| compound | space group | case | lab value | functional | remark | result |
|---|---|---|---|---|---|---|
| SiO2 | - | (100) film, about 10 Å thick, with S for the outermost O | - | HSE06@PBE | - | electron affinity χ 3.34 eV |
| orthorhombic lithium metatitanate | Immm | (010) face, 5.9 Å thick layer | - | GGA-PBEsol | - | average nearest-neighbor distance ⟨dNN⟩ 1.920 Å; distance between the top and bottom atomic planes of the slab 4.232 Å; minimum atomic pair distance r_min 1.854 Å |
| Hf8AlGe3 | P422 | - | - | TPSS | doubtful: it includes the strain energy of another functional's geometry | ΔE_mix vs. I4/mcm Hf2Ge and I4/mcm Hf2Al -11.50 meV/atom |
| CrSiTe3 | R-3 | I substituting for Te, 1 in 18 | - | PBE+D3(BJ) | doubtful: the moment doesn't fit the electron count, so bands are partly filled on this k-mesh | total spin moment ms of the cell 17.87 Bohr magnetons; largest on-site spin moment 3.006 Bohr magnetons |
| tetragonal AuZr2 | I4/mmm | (001) face, 17.1 Å thick layer | - | GGA-PBE | - | DOS near EF (about ±0.2 eV) 0.962 states/eV per atom |
| monoclinic ordered Zr0.5Ti0.5S2 | P21/m | (010) face, 7.5 Å thick layer | - | GGA-PBEsol | - | VBM depth below vacuum 6.34 eV |
| trigonal ordered Sc0.5In0.5N | P3m1 | neutral O interstitial defect, 36-atom simulation cell, with respect to the elemental phases | - | rSCAN | doubtful: it includes the strain energy of another functional's geometry | formation enthalpy 0.39 eV |
| cubic tin | Fm-3m | - | Sn (I41/amd): volume 27.05 Å³/atom (diffraction) | PET-OMAD-S (machine-learned potential) | - | average volume per atom 26.3 A^3/atom |
| tetragonal NiAg2Al3 | P4/mmm | neutral H interstitial defect, 24 atoms/cell | - | WC | - | DOS near EF (about ±0.4 eV) 0.296 states/eV per atom |
| trigonal InGaAlN3 | P3m1 | (11-20) face, 9.9 Å thick layer | - | GGA-PBE | - | VBM depth below vacuum 5.31 eV |
| Ge | P43212 | (001) surface, 10.5 Å film, hydrogen-capped | - | GGA-PBE | - | electron affinity χ 3.87 eV |
| alpha-PbO2-type germanium dioxide | - | (010) face, 13.5 Å thick layer | - | PBE0@PBE | - | electron affinity χ 5.85 eV |
| monoclinic ordered Sn0.375Si0.625 | Pm | - | - | GGA-PBE | - | formation energy from the elements 0.16 eV/atom |
| Ta3CrTe4Se4 | - | nanosheet | - | PW91 | not the ground state | computed band gap 0.00 eV |
| HfGeSi4N8 | Pm | - | - | PET-MAD-S 1.6+D3(BJ) (machine-learned potential) | doubtful: the cell and its end members may not have kept one structure | ΔE_mix vs. P21/m GeSi2N4 and P21/m HfSi2N4 37.01 meV/atom |
| α-tin selenide | - | nanosheet, 3-layer slab | SnSe (orthorhombic (GeS-type, Pnma)): ionisation energy 4.92 eV ((100) face, XPS secondary cut-off) | LDA | - | VBM depth below vacuum 4.72 eV |
| orthorhombic ordered NiGe0.5Si0.5 | Pmc21 | (010) face, 5.6 Å thick layer | - | GGA-PBEsol | - | surface energy σ 2.22 J m-2 |
| monoclinic ordered Sn0.5Ge0.5O2 | P2/c | O-site N (next to 1 Ge and 2 Sn), 1 of 16 replaced | - | GGA-PBEsol | - | total spin moment ms of the cell 1 Bohr magnetons; largest on-site spin moment 0.602 Bohr magnetons |
| monoclinic Mg3Hg3SeS5 | Cm | - | - | AM05 | - | direction-averaged hole mass mh (harmonic mean) 0.271 m_0; ΔE_mix vs. R3m MgHgS2 and R3m MgHgSe2 5.521 meV/atom |
| monoclinic Li4Zn2SiGeO8 | Pm | - | - | SevenNet-0 (machine-learned potential) | - | average volume per atom 10.9 A^3/atom |
| tetragonal Cu3FeSb2 | P4mm | - | - | GGA-PBE | - | average volume per atom 16.5 A^3/atom |
| VMoNi4 | C2/m | (110) surface, 7.4 Å film | - | r²SCAN | - | DOS near EF (about ±0.2 eV) 0.999 states/eV per atom |
| hexagonal W2CSi | P-6m2 | - | - | r²SCAN | - | computed band gap 0.00 eV |
| orthorhombic silver sulfate | - | (001) face, 9.2 Å thick layer | - | LAK | - | computed Eg^dir 1.873 eV |
| orthorhombic Nb3V | Pmma | - | - | GGA-PBEsol | without LO-TO splitting | highest-frequency Γ mode without LO–TO splitting 244 cm^-1 |
| InGa2Al3P3As3 | Cm | - | - | PET-OMAD-S+D3(BJ) (machine-learned potential) | - | bulk elastic modulus 75 GPa |
| 4H-gallium selenide | - | nanosheet, 1L | - | PET-OMAD-S+D3(BJ) (machine-learned potential) | - | cleavage energy Ecl 0.48 J m-2 |
| NaGaSi2O6 clinopyroxene | - | - | - | GGA-PBEsol | - | formation energy from the elements -2.55 eV/atom |
| rhombohedral ordered KCl0.75Br0.25 | R-3m | neutral vacancy on the Br sublattice, biaxial ε∥ = +1% in (0001) ({111} in cubic indices), 32 atoms/cell | - | r²SCAN | doubtful | total spin moment ms of the cell 1 Bohr magnetons |
| rhombohedral nickel bromide | R-3m | nanosheet, 2-layer slab | - | LDA | - | largest on-site spin moment 1.307 Bohr magnetons |
| monoclinic GaAlO3 | - | Ga-site Si, dopant: Si, 25% | - | GGA-PBEsol | - | lattice parameter a 12.07 Å; b-axis length 2.972 Å; lattice parameter c 5.751 Å; average distance from the dopant site to its 4 nearest neighbors 1.666 Å; change in average atomic volume 1.000 % |
| hexagonal Ti4CoAlN2 | P-6m2 | (11-20) face, 7.3 Å thick layer | - | PET-OMat-S (machine-learned potential) | - | surface energy σ 2.04 J m-2 |